Within DFT-PBEsol, the (11-20) surface of NbCrGaC (P63mc) (7.5 Å film) is found to have an E_vac − EF of 3.89 eV.
a CaPtAs(11-20) slab (P-6m2) (film thickness 8.4 Å) was studied in hybrid DFT (HSE06) (remark: doubtful), where its E_vac − EF equals 4.14 eV.
The (001) surface of SrMgZn (P4/nmm) (8.0 Å film) was studied in DFT (r2SCAN), where its E_vac − EF equals 2.27 eV.
a PdIn2(111) slab (Fm-3m) (film thickness 7.3 Å) was studied in DFT-PBEsol (remark: doubtful), where its E_vac − EF equals 4.18 eV.
Within DFT-PBEsol, a PtNi3Si4(010) slab (P21/m) (film thickness 6.8 Å) is found to have an E_vac − EF of 4.80 eV.
Within DFT-PBEsol, a BeZnGe2As4(100) slab (I-42m) (film thickness 5.5 Å) (remark: doubtful) is found to have an E_vac − EF of 4.65 eV.
a Sc4RhGa3(110) slab (P4/mmm) (film thickness 11.6 Å) was studied in optB88-vdW, where its E_vac − EF equals 4.19 eV.
Within hybrid DFT (HSE06), a ZrTa2N(100) slab (P4/nmm) (film thickness 4.9 Å) is found to have an E_vac − EF of 3.30 eV.
a Ti2MoAl(110) slab (P4/mmm) (film thickness 11.4 Å) was studied in r2SCAN+SOC, where its E_vac − EF equals 4.55 eV.
Within SG4, a sheet of PtTe2 (P63mc) (4 layers) is found to have an E_vac − EF of 4.17 eV. As measured, PtTe2 (1T, P-3m1) has a work function of 4.65 eV (single crystal, (001) face, ultraviolet photoelectron spectroscopy).
Within DFT-PBEsol, the (10-11) surface of Co2Pd3 (R-3m) (6.9 Å film) is found to have an E_vac − EF of 4.93 eV.
a PdAuAg4(100) slab (C2/m) (film thickness 8.5 Å) was studied in hybrid DFT (HSE06), where its E_vac − EF equals 3.95 eV.